DFT results

- SiSe2 in I-42d: PBE volume per atom 27.5 Å3/atom; vs observed: SiSe2 (Ibam): volume 28.25 Å³/atom (diffraction)
- strontium hafnate in P4/mbm: PBEsol volume per atom 13.5 Å3/atom
- B2 AuMn in Pm-3m: PBE volume per atom 16.4 Å3/atom
- zinc-blende NbN in F-43m: PW91 volume per atom 13.5 Å3/atom; vs observed: NbN (Fm-3m): volume 10.47 Å³/atom (diffraction)